DFT results

## ScAu2FeO4 [C2/m], +1% biaxial strain in the (001) plane
vdW-DF-cx results
total magnetic moment per atom: 0.00 μB/atom

## Mg2Cd3SeTe4 [Cm], +3% uniaxial strain along [010]
DFT-PBE results
directionally averaged hole effective mass (harmonic mean): 0.269 m0
E_strained − E_unstrained: 3.411 meV per atom
uniaxial stress (+ tensile, − compressive): 1.109 GPa

## Co2IrW2B5 [Imm2, No. 44]
DFT-PBE results
heat of formation: -0.24 eV atom⁻¹

## Al6C3O2 [R-3m]
MACE-MPA-0 (machine-learned potential) results
minimum optical phonon frequency ω_min at the Γ point (imaginary modes negative): 85.82 1/cm

## Zr2Ag [I4/mmm, No. 139], at the lattice parameters of CuZr2
DFT-PBEsol results
near-Fermi-level density of states (DOS, window half-width ≈ 0.2 eV): 0.547 states/eV per atom
mean Fermi velocity ⟨vF⟩: 4.621 10⁵ m/s

## Cd8SSe4Te3 [P3m1, No. 156], -0.5% (0001) biaxial strain
PET-OMAD-S (machine-learned potential) results
volume per atom: 29.7 Å^3/atom

## trinickel tellurate [R3, No. 146]
DFT-PBEsol results
maximum local spin moment: 1.510 μB
expt.: ordered moment = 1.93 μB (for Ni, taken as equal on the three Ni sites, at 1.5 K, by neutron diffraction, on a powder)

## La2BiFeO6 [P-6m2]
TPSS results
total magnetic moment per atom: 0.44 μB/atom

## W2SeTe3 [P21/m, No. 11]
DFT (r2SCAN) results
remark: doubtful: it includes the strain energy of another functional's geometry
heat of formation: -0.23 eV atom⁻¹

## Sn2Ba3As4 [P21/c, No. 14]
PET-MAD-S 1.6+D3(BJ) (machine-learned potential) results
volume per atom: 32.7 Å^3/atom
expt.: volume = 32.65 Å³/atom (diffraction)

## GeCSe4 [C2/m, No. 12], under 3 GPa
DFT-PBEsol results
volume per atom: 22.1 Å^3/atom

## CdSiN2 [R3m, No. 160], under 8 GPa
DFT-PBE results
cell length a: 3.101 Å
unit-cell edge length c: 17.14 Å
D_calc: 5.880 g/cm3
average nearest-neighbor distance: 1.824 Å
shortest N nearest-neighbour distance: 1.621 Å
maximum first-shell bond length around nitrogen: 1.901 Å

## CoFe2Mn [P2/m, No. 10]
PET-OMat-S (machine-learned potential) results
volume per atom: 11.3 Å^3/atom

## NiPt3Si4 [Cmc21, No. 36], -3% (001) biaxial strain
DFT-PBEsol results
maximum first-shell bond length around nickel: 2.916 Å
strain perpendicular to the (001) plane: 3.036 %

## molybdic anhydride, isolated sheet, both in-plane lattice constants changed by +0.75%
DFT-PBEsol results
directionally averaged hole effective mass (harmonic mean): 1.196 m0
E_strained − E_unstrained: 0.600 meV per atom
average in-plane stress (tensile positive): 1.229 N/m

## Bi2SbGaTe6 [Cm, No. 8]
rev-vdW-DF2 results
volume per atom: 32.6 Å^3/atom